Computed values

We ran MACE-MPA-0 (machine-learned potential) on rhombohedral Nb2Ti3C2N3 [#160] and found that its elastic modulus C44 is 185.6 GPa, its Poisson's ratio νH in the Hill approximation is 0.272, its speed of sound (longitudinal, polycrystalline) is 8.912 km s⁻¹, its transverse elastic wave velocity in the polycrystal is 4.985 km s⁻¹ and its θD from the mean sound velocity is 758.8 K. When hexagonal ordered Sn0.5Si0.5O2 [#173] is calculated with MACE-MPA-0 (machine-learned potential), the min. optical phonon freq. at Γ (imag. as negative) is -66.23 1/cm. We ran MACE-MPA-0 (machine-learned potential) on PbSnNb2O6 [P4/mmm] and found that its volume is 13.9 Å^3/atom. We ran TPSS on hexagonal copper(II) selenide and found that its mean density of states in a window of roughly ±0.4 eV centred on EF is 0.337 states/eV per atom. We ran LDA on trigonal ordered In0.5Ga0.5N [#156] (remark: without LO-TO splitting) and found that its highest-frequency Γ mode without LO–TO splitting is 663 1/cm. We ran GGA-PBE on rhombohedral ordered HgSe0.25Te0.75 [#160] (+0.5% uniaxial strain along [0001]) and found that its average transverse strain is -0.135 %. When monoclinic NbHfVO6 [#8] (on the lattice of VTiNbO6) is calculated with GGA-PBE, the average nearest-neighbour interatomic distance is 1.967 angstrom and the average distance from the Hf site to its 6 nearest neighbors is 2.056 angstrom. We ran rigid-ion Morse (force field) on tetragonal ordered Mg0.5Zn0.5O [#115] (+2.4% biaxial strain in the (100) plane, other dimensions held) and found that its energy relative to the unstrained structure is 12.33 meV atom⁻¹ and its mean in-plane stress σ∥ (positive = tensile) is 6.573 GPa. We ran GGA-PBE on cubic SZO [#221] (+2% biaxial strain in the (111) plane) and found that its volume is 14.8 Å^3/atom. As measured, unstrained SrZrO3 (Pnma) has a volume of 13.79 Å³/atom (diffraction). We ran GGA-PBE on CsCl-type nickel monoaluminide and found that its mean density of states in a window of roughly ±0.2 eV centred on EF is 0.421 states/eV per atom, its ⟨vF⟩ is 7.128 10⁵ m/s, its ħω_p (directional average) is 7.114 eV, its basal-plane Drude plasma energy ħω_p is 7.119 eV, its ħω_p,c is 7.104 eV and its ρ0λ averaged over transport directions is 7.418 10⁻¹⁶ Ω m². We ran LDA on tetragonal Ge2CO2 [#119] and found that its computed minimum vertical band gap is 1.361 eV. We ran GGA-PBEsol on tetragonal tungsten disilicide and found that its volume is 13.4 Å^3/atom. When it is measured, the volume is 13.48 Å³/atom (diffraction). We ran HSE06@PBE on Pb2LaNbO6 [C2/m] (+1% biaxial strain in the (010) plane) and found that its computed energy band gap is 3.10 eV. We ran SevenNet-l3i5 (machine-learned potential) on InAg7O4 [P2/m] and found that its volume is 19.0 Å^3/atom. When Na5Sb5P6H2 [Cm] (+4.5% shear strain between [100] and [010]) is calculated with HSE06@PBE, the computed minimum vertical band gap is 1.195 eV. We ran GGA-PBEsol on cubic zirconium silicate [#216] (on the lattice of TiSiO4) (remark: doubtful; without LO-TO splitting) and found that its highest-frequency Γ mode without LO–TO splitting is 1227 1/cm. Measurements on unstrained ZrSiO4 (zircon, tetragonal, I41/amd) find a highest zone-centre phonon of 1008 cm⁻¹ (Raman spectroscopy).